| Compound | Space group | Functional | Lattice constant a [Å] | Lattice constant b [Å] | Lattice constant c [Å] | experiment |
|---|---|---|---|---|---|---|
| MgCr2O4 | Cmcm | AM05 | 2.785 | 9.510 | 9.668 | a = 2.851, b = 9.489, c = 9.679 Å (powder, X-ray diffraction, on the paper's own axes) |